Calculated properties

TPSS run on monoclinic KLiPdO2 in No. 12 (remark: doubtful: it includes the strain energy of another functional's geometry) finished: enthalpy of formation = -1.09 eV/atom
DFT-HSE06 run on triclinic AgZn3InS5 in No. 1 finished: computed band gap E_g = 2.46 eV
DFT-r2SCAN run on trigonal KLiBeTe2 in No. 156 finished: direction-averaged hole mass m_h (harmonic mean) = 0.518 mₑ
DFT-r2SCAN run on orthorhombic Sr2NiCu in No. 38 finished: enthalpy of formation = 0.01 eV/atom
MACE-MPA-0 (machine-learned potential) run on triclinic VMoNi10 in No. 2 finished: Voigt–Reuss–Hill shear modulus = 90.85 GPa, VRH Young's modulus = 238.3 GPa, highest Gamma-point phonon wavenumber of the calculated cell = 243.5 cm⁻¹, mixing energy relative to VNi5 and MoNi5 in the C2/m structure = 2.525 meV per atom, Poisson's ratio from the Hill-averaged bulk and shear moduli = 0.312, polycrystalline longitudinal elastic wave velocity v_l = 6.106 km s⁻¹
r2SCAN+D3(BJ)-ATM run on orthorhombic CsRbLi2Zn2O4 in No. 21, -1% uniaxial strain parallel to [001] finished: ε(0) = 11.9
PET-OMat-S (machine-learned potential) run on CdY2Ag in P4/mmm (remark: without LO-TO splitting) finished: ω_max(Γ) = 139 cm⁻¹
MS2 run on PbZn2SeTe2 in Cm (remark: doubtful: it includes the strain energy of another functional's geometry) finished: enthalpy of formation = -0.34 eV/atom
rVV10 run on monoclinic Al2Se5 in No. 12, -3% uniaxial deformation along [010], cell otherwise fixed (remark: without LO-TO splitting) finished: ω_max(Γ) = 432 cm⁻¹
DFT-PBEsol run on monoclinic MoP2 in No. 12 finished: density of states within about 0.2 eV of the Fermi energy = 0.219 states/eV per atom, Voigt–Reuss–Hill shear modulus = 126.5 GPa, VRH Young's modulus = 312.3 GPa, Poisson's ratio from the Hill-averaged bulk and shear moduli = 0.234, polycrystalline longitudinal elastic wave velocity v_l = 7.719 km s⁻¹, S-wave velocity of the polycrystalline material = 4.549 km s⁻¹
DFT-r2SCAN run on rhombohedral Na2NiO2 in No. 166 (remark: without LO-TO splitting) finished: ω_max(Γ) = 450 cm⁻¹
OFR2 run on L12 TiIr3 in No. 221 finished: volume per atom = 14.2 Å3/atom; vs observed: volume = 14.36 Å³/atom (diffraction)